{"compound": "Ho2KRbS4", "space_group": "C2/m, No. 12", "method": "PET-OMat-S (machine-learned potential)", "volume per atom [A^3/atom]": 26.7}
{"compound": "MgO6Zn5", "space_group": "P31m, No. 157", "method": "PBE+D4", "remark": "doubtful: it includes the strain energy of another functional's geometry", "enthalpy of formation [eV per atom]": -1.68}
{"compound": "HfO8Ti2W", "space_group": "C222, No. 21", "method": "PET-OMat-S (machine-learned potential)", "volume per atom [A^3/atom]": 12.9}
{"compound": "WMo3Si8", "space_group": "C2/m", "system": "+1.6% biaxial strain in the (001) plane", "method": "DFT (PBEsol)", "D(E) averaged from about 0.4 eV below to about 0.4 eV above EF [states/eV per atom]": 0.140, "E(ε) − E(0) [meV per atom]": 10.64, "mean in-plane normal stress in the tension-positive convention [GPa]": 7.859}
{"compound": "R-phase BiFeO3", "system": "under an applied pressure of 8 GPa", "experiment": "BiFeO3 (perovskite): saturation moment per atom 0.01 μB (in a saturating field, 5 K, weak ferromagnetism of canted antiferromagnet, epitaxial film, SQUID magnetometry)", "method": "DFT (r2SCAN)", "total magnetic moment per atom [μB per atom]": 0.00}
{"compound": "K6S4Zn", "space_group": "P63mc, No. 186", "system": "under uniaxial strain of +1.5% in the [11-20] direction, other dimensions fixed", "method": "DFT (PBEsol)", "E(ε) − E(0) [meV per atom]": 0.737, "stress along the uniaxial loading direction (positive for tension) [GPa]": 0.643}
{"compound": "SnPb3", "space_group": "P-4m2", "method": "DFT (PBE)", "mass density [g/cm^3]": 7.296, "nearest-neighbor distance averaged over all atoms [Å]": 3.000, "unit cell dimension a [Å]": 4.941, "average distance from the Sn site to its 4 nearest neighbors [Å]": 2.987}
{"compound": "PdO2", "space_group": "I41/amd", "system": "-1.5% uniaxial strain along [001], other dimensions held", "method": "DFT (PBE)", "nearest-neighbor distance averaged over all atoms [Å]": 1.977, "shortest O–neighbor distance in the first coordination shell [Å]": 1.977, "d_max from O to its first coordination shell [Å]": 2.035}
{"compound": "Hf2S3Se3Ti", "system": "sheet", "method": "rev-vdW-DF2", "remark": "doubtful", "VBM depth below vacuum [eV]": 5.78}
{"compound": "AlGaIn2Sb4", "space_group": "Cm, No. 8", "method": "revTPSS", "remark": "doubtful: the gap is so narrow that the bands may be crossed or inverted", "calculated bandgap [eV]": 0.14}
{"compound": "BiSeBr", "space_group": "Pnma", "system": "-1.6% uniaxial strain along [100]", "experiment": "BiSeBr (Pnma): a = 8.214, b = 4.108, c = 10.477 Å (powder XRD, on the paper's own axes); unstrained BiSeBr (Pnma): density 6.94 g/cm³ (298 K, X-ray)", "method": "PBE+D3(BJ)", "unit cell dimension a [Å]": 8.088, "unit cell dimension b [Å]": 4.107, "length of lattice vector c [Å]": 10.55, "mass density [g/cm^3]": 6.972, "nearest-neighbor distance averaged over all atoms [Å]": 2.866, "shortest Br–neighbor distance in the first coordination shell [Å]": 3.079}
{"compound": "kotulskite (PdTe)", "method": "DFT (PBEsol)", "D(E) averaged from about 0.2 eV below to about 0.2 eV above EF [states/eV per atom]": 0.475, "mean magnitude of the group velocity on the Fermi surface [10⁵ m/s]": 6.014}